Simulation summary

Compound  Space group  System  Functional  Remark  Result  lab value
wurtzite zinc sulfide  -  -  PET-OMat-S (machine-learned potential)  -  direction-averaged lattice contribution to the thermal conductivity at 300 K 32.86 W/(m·K); in-plane (⊥ c) lattice thermal conductivity at 300 K 32.38 W/(m·K); κ_L,c(300 K) 33.82 W/(m·K); κ_l,avg (300 K, no isotope scattering) 36.11 W/(m·K)  ZnS (F-43m): thermal conductivity 27 W/(m K) (300 K); ZnS (wurtzite, P63mc): thermal conductivity 27 W/(m K) (in the basal plane); ZnS (zincblende, F-43m): thermal conductivity 26.4 W/(m K) (273 K, natural mineral)
lithium hydrogen selenide  Cc, #9  -  GGA-PBEsol  without LO-TO splitting  highest phonon wavenumber at q = 0 (without LO–TO splitting) 2226 cm^-1  -
Ca2FeCo3Si4 (calcium iron cobalt silicide)  C222, #21  -  HSE  -  enthalpy of formation -0.30 eV atom⁻¹  -
Sc2AlN3 (scandium aluminum nitride)  I4/mmm, #139  at 4.5 GPa  GAM  without LO-TO splitting  highest phonon wavenumber at q = 0 (without LO–TO splitting) 700 cm^-1  -
MoCu4  I4/m  -  PET-OMat-S (machine-learned potential)  -  mean atomic volume 12.8 A^3/atom  -
Ga4Te3Se  P3m1  +1.5% shear strain between [0001] and [11-20]  HSE06+D3  -  calculated minimum direct energy gap 1.101 eV; E(ε) − E(0) 0.144 meV per atom; shear stress component 0.087 GPa  -
ordered Mg0.25Cd0.25Hg0.5Se  I-42m, #121  -1.6% uniaxial strain along [100]  r²SCAN  -  calculated minimum direct energy gap 0.610 eV  -
Zn5Se4Te  I-4m2  -2% biaxial strain in the (100) plane  HSEsol  -  calculated VBM–CBM gap 1.98 eV  -
Lu2ZrN3 (lutetium zirconium nitride)  P-3m1, #164  -  r²SCAN  -  intrinsic resistivity at 300 K 21.1 μΩ cm  -
Ir-Ru-Cu-Al compound IrRuCu2Al4  Cmm2, #35  -  HSE  doubtful: it includes the strain energy of another functional's geometry  enthalpy of formation -0.71 eV atom⁻¹  -
Li5InO4 (lithium indium oxide)  C2/m, #12  -  GGA-PBEsol  -  electron band mass 0.52 m_0  -
HfNb2C2 (hafnium niobium carbide)  Immm, #71  -  r²SCAN  -  ρ 9.283 g/cc; average nearest-neighbor distance ⟨d_NN⟩ 2.206 Å; unit cell dimension a 3.223 Å; cell length b 4.367 Å; c lattice constant 9.870 Å; mean distance between the hafnium site and the 4 closest atoms 2.294 Å  -
Rh-Cu compound RhCu  R-3m, #166  on the lattice of PtCu  r²SCAN  doubtful: the cells may be in different spin or electronic states, so their differences needn't come from the stated change  (ρλ)_ab 5.599 10⁻¹⁶ Ω m²; (ρλ)_c 7.111 10⁻¹⁶ Ω m²  -
cubic barium zirconate  Pm-3m, #221  -  GGA-PBEsol  -  static dielectric constant 74.1  static permittivity 40 (ceramic, at 7 GHz)
HfSH2  R-3m, #166  -  HSE06+D3(BJ)  -  calculated minimum direct energy gap 1.714 eV  -
TaVGe (tantalum vanadium germanide)  P-62m, #189  -  r²SCAN  -  mean atomic volume 15.4 A^3/atom  -